Computed values

GaMoTi2 (Fm-3m) by PET-OMAD-S (machine-learned potential) -> polycrystalline shear modulus in the Voigt-Reuss-Hill approximation 48.35 GPa, VRH Young's modulus 131.4 GPa, elastic tensor component C11 193.8 GPa, elastic tensor component C12 136.3 GPa, elastic tensor component C44 68.49 GPa, polycrystalline Poisson's ratio ν (Hill average) 0.359
Cd2Zn3S2Se3 (Imm2) by r2SCAN -> electron effective mass 0.14 m₀
CdHg2ZnTe4 (I-4) by vdW-DF-cx -> enthalpy of formation -0.21 eV per atom
GeSi2 (P-3m1), at 0.5 GPa by PBEsol -> cell volume per atom 20.7 Å³/atom
Ag2BGaSe4 (I-4) by HSEsol -> calculated energy band gap 1.83 eV
CsCl-type CoSi (Pm-3m), -2.25% biaxial strain in the (001) plane, other dimensions held by LDA -> calculated energy band gap 0.00 eV
VPd2Ni (P4/mmm), on the lattice of VPd2Au by r2SCAN -> frequency of the lowest Γ-point optical mode (negative values denote imaginary frequencies) 78.47 cm-1
AsB4PSb2 (Amm2) by HSE06 -> calculated energy band gap 1.31 eV
BeCdPb2Bi4 (I-4) by PBEsol -> elastic tensor component C33 49.97 GPa, elastic tensor component C44 15.86 GPa, polycrystalline Poisson's ratio ν (Hill average) 0.359, longitudinal sound speed in the polycrystalline material 2.556 km s⁻¹, polycrystalline transverse sound velocity 1.197 km s⁻¹, Debye temperature from elastic constants 122.7 K
LaRhSn3 (I4mm) by r2SCAN -> cell volume per atom 25.1 Å³/atom
VNb3 (Fm-3m), on the lattice of TiNb3 by OFR2 -> mean density of states in a window of roughly ±0.2 eV centred on EF 1.652 states/eV per atom, ⟨vF⟩ 4.236 10⁵ m/s
Zn3GeAl (P63mc) by r2SCAN -> enthalpy of formation 0.16 eV per atom
As4CaMg5 (P-3m1) by r2SCAN+rVV10 -> electron effective mass 0.37 m₀
Ca2Pt3Au (R-3m) by PET-OMat-S (machine-learned potential) -> enthalpy of formation -0.87 eV per atom
CoSiV (F-43m) by EV93 (remark: doubtful) -> mean high-frequency relative permittivity 27.01, n∞ (orientational average) 5.197
La2Mg2Pd (I4/mmm), +3% biaxial strain in the (001) plane by PBEsol -> cell volume per atom 26.8 Å³/atom
AgPdRhTi (Pmmm) by optPBE-vdW (remark: without LO-TO splitting) -> top zone-centre optical mode 223 cm-1
BaO2Zn (Cmcm) by LDA -> cell volume per atom 14.8 Å³/atom [experiment: BaO2Zn (P3121): volume 16.84 Å³/atom (diffraction)]
roquesite (CuInS2), -3% biaxial strain in the (100) plane by HSE06 -> calculated smallest direct gap 1.297 eV, energy difference ΔE with respect to the unstrained lattice 9.372 meV per atom, ⟨σ∥⟩ (tension positive) -2.373 GPa [experiment: unstrained CuInS2 (chalcopyrite, I-42d): band gap 1.5 eV (298 K)]
Hg4SSe2Te (P-4m2) by PET-MAD-S 1.6 (machine-learned potential) -> cell volume per atom 30.2 Å³/atom
TaCu (Pmmn) by WC (remark: doubtful: it includes the strain energy of another functional's geometry) -> enthalpy of formation 0.09 eV per atom
CaGaIrLa (Amm2) by PBEsol -> mean density of states in a window of roughly ±0.2 eV centred on EF 0.650 states/eV per atom, ⟨vF⟩ 3.440 10⁵ m/s, polycrystalline shear modulus in the Voigt-Reuss-Hill approximation 25.83 GPa, VRH Young's modulus 68.27 GPa, direction-averaged Drude plasma frequency 3.163 eV, product of resistivity and electron mean free path, averaged over directions 20.33 10⁻¹⁶ Ω m²
ScInAlN3 (P3m1), at 4 GPa by DD-PBE0 -> calculated energy band gap 2.58 eV
Pt2S2SeTe (Pm) by rVV10 -> mean density of states in a window of roughly ±0.4 eV centred on EF 0.284 states/eV per atom
Cl5Fr2OW (I4mm), at 2 GPa by r2SCAN+SOC -> cell volume per atom 27.9 Å³/atom
BiBr2S2Sb (P-1) by rVV10 -> bulk modulus 25 GPa
V2Fe (Fddd) by WC -> mean density of states in a window of roughly ±0.2 eV centred on EF 0.890 states/eV per atom
delafossite AgGaO2 (R-3m) by DD-PBE0 -> calculated energy band gap 2.14 eV [experiment: band gap 2.38 eV (α, delafossite)]
PbSi2Sn3 (Imm2), +3.6% biaxial strain in the (100) plane by HSE06 -> mean density of states in a window of roughly ±0.2 eV centred on EF 0.104 states/eV per atom, energy difference ΔE with respect to the unstrained lattice 23.83 meV per atom, ⟨σ∥⟩ (tension positive) 3.168 GPa
AlBP2 (P3m1) by SevenNet-l3i5 (machine-learned potential) -> cell volume per atom 15.7 Å³/atom
Mn3Rh (Pm-3m), +2.25% biaxial strain in the (001) plane by MACE-MPA-0 (machine-learned potential) -> cell volume per atom 13.1 Å³/atom
CdSi2SrZn2 (P-3m1) by LDA -> cell volume per atom 19.1 Å³/atom